DFT results

LDA predicts that Ba2Se3S (space group Pc) has a density ρ of 5.034 g cm⁻³, a mean nearest-neighbour distance of 2.621 Å, a length of lattice vector a of 9.078 Å, a length of lattice vector b of 4.760 Å, a lattice constant c of 9.618 Å and a β (conventional cell) of 120.4 °.
PBE predicts that ordered GaP0.25As0.75 (space group R3m) has a length of lattice vector a of 4.021 Å, a lattice constant c of 39.39 Å, a density ρ of 4.827 g cm⁻³, a mean nearest-neighbour distance of 2.446 Å and a minimum interatomic distance of 2.389 Å.
SevenNet-0 (machine-learned potential) gives Li2NbO6Os (space group R-3) a cell volume per atom of 10.8 Å3/atom.
HSE06@PBE predicts that Cd4S5SeZn2 (space group P1) has a calculated widest gap in the density of states around EF of 2.064 eV and a calculated electronic gap between occupied and empty levels of 2.064 eV.
PBE gives a 2D form of ordered SiAs0.5P0.5 (remark: doubtful) an E_vac − E_CBM of 3.93 eV.
LDA predicts that ScSbSeTe2 (space group R3m) (remark: doubtful) has a near-Fermi-level density of states (DOS, window half-width ≈ 0.2 eV) of 0.020 states/eV per atom.
HSE06@PBE gives the (110) surface plane of zinc blende aluminum arsenide (space group F-43m) (8.1 Å film) an ionization potential (IP) of 5.77 eV. Experiment gives AlAs (F-43m) an ionisation energy of 6 eV.
vdW-DF-cx predicts that YNi5 (space group P6/mmm) (remark: doubtful: it includes the strain energy of another functional's geometry) has a heat of formation of -0.32 eV/atom. As measured, it has a formation enthalpy of -204.6 kJ/mol (298 K, experimental value quoted from Pasturel et al.).
r²SCAN gives the neutral B interstitial in FeB-type titanium monosilicide (32-atom cell, Si-rich) a ΔEf of 1.44 eV.
MS2 predicts that the (110) surface plane of Mo2W5 (space group C2/m) (8.6 Å film) has an electron work function of 4.60 eV.
PBEsol gives a 2D form of ferric chloride (remark: not the ground state) a net magnetization of 1.25 μB per atom.
PBE predicts that B1 hafnium nitride has a length of lattice vector a of 4.548 Å, a density ρ of 13.59 g cm⁻³, a mean nearest-neighbour distance of 2.274 Å and an average distance d_avg from N to the 6 nearest atoms of 2.274 Å. In experiments on it, a = 4.525 Å (rock-salt) and the density is 13840 kg/m³, or 13.84 g/cm³.
PBEsol gives a Ge substitutional on Ga in Ga2InO6Sc (space group P-3m1) (1 in 6) a length of lattice vector a of 3.330 Å, a lattice constant c of 11.87 Å, a mean distance between the dopant and its 5 nearest neighbours of 1.874 Å and a relative change in mean atomic volume of 1.008 %.
PBEsol gives CdPdO2 (space group Pmna) a frequency of the lowest Γ-point optical mode (negative values denote imaginary frequencies) of -55.94 cm^-1.
PBE predicts that P substituting for Si in SiC (space group R3m) (under -1% of biaxial strain in the (111) plane, 1 in 16) has a length of lattice vector a of 3.065 Å, a lattice constant c of 7.590 Å, a mean distance between the dopant and its 4 nearest neighbours of 1.821 Å and a relative change in mean atomic volume of -0.144 %.
PBE predicts that the (10-11) surface plane of Fe3Re (space group P63/mmc) (8.8 Å film) (remark: doubtful) has an electron work function of 4.57 eV.
SevenNet-0+D3(BJ) (machine-learned potential) predicts that zirconium tetrachloride (space group P2/c) has a heat of formation of -1.95 eV/atom. Experiment gives ZrCl4 (P2/c) a formation enthalpy of -981.7 kJ/mol (powder, reaction calorimetry).
LDA predicts that cubic PZO (space group Pm-3m) has a calculated band gap Eg of 2.25 eV.
PBE+D4 predicts that the (001) surface plane of bismuth selenochloride (space group Pnma) (7.5 Å film) (remark: doubtful: it includes the strain energy of another functional's geometry) has an E_surf of 0.21 J m⁻².
PBEsol predicts that the (100) surface of Pd3Cu (space group I4/mmm) (7.6 Å film) has an E_surf of 1.89 J m⁻².
MACE-MPA-0 (machine-learned potential) gives the (001) surface plane of TaW2 (space group Fmmm) (13.5 Å film) an E_surf of 3.38 J m⁻².
PET-MAD-S 1.6 (machine-learned potential) predicts that the (100) surface plane of Si2TaTi (space group Immm) (7.1 Å film) has an E_surf of 2.06 J m⁻².
r²SCAN gives the (010) surface plane of Ge2NiTi (space group Pmn21) (11.8 Å film) a near-Fermi-level density of states (DOS, window half-width ≈ 0.2 eV) of 0.496 states/eV per atom.
PBEsol gives Ti3Ta3Al2C4 (space group P-3m1) a length of lattice vector a of 3.077 Å and a lattice constant c of 18.62 Å.
PW91 gives the (11-20) surface plane of CGeSi2 (space group P3m1) (8.7 Å film) (remark: doubtful) a near-Fermi-level density of states (DOS, window half-width ≈ 0.2 eV) of 0.151 states/eV per atom.
r²SCAN predicts that the (11-20) surface plane of BaPtSb (space group P-6m2) (6.9 Å film) has a near-Fermi-level density of states (DOS, window half-width ≈ 0.2 eV) of 0.973 states/eV per atom.
RPBE predicts that rock-salt ScN (space group Fm-3m) has a near-Fermi-level density of states (DOS, window half-width ≈ 0.2 eV) of 0.022 states/eV per atom.
PBEsol gives the (0001) surface plane of hcp cadmium (space group P63/mmc) (7.9 Å film) an electron work function of 3.98 eV. Experiment gives Cd (hexagonal close-packed, P63/mmc) a work function of 4.07 eV (photoelectric).
PBE+D3 predicts that Al3As4In2P (space group Imm2) (remark: doubtful: it includes the strain energy of another functional's geometry) has an excess enthalpy over a mechanical mixture of Imm2 In2Al3P5 and Imm2 In2Al3As5 of -0.095 meV atom⁻¹.
PBEsol predicts that a neutral Hf monovacancy in monoclinic hafnia (24-atom cell) has an average nearest-neighbor outward relaxation at the defect site of 0.198 Å and a greatest distance moved by any host atom of 0.509 Å.
PET-MAD-S 1.6 (machine-learned potential) gives the (10-10) surface of wurtzite AlP (space group P63mc) (16.7 Å film) an E_surf of 0.90 J m⁻².
PET-OMAD-S (machine-learned potential) gives the (001) surface of NbIrSi (space group Pnma) (3.6 Å film) an E_surf of 2.60 J m⁻².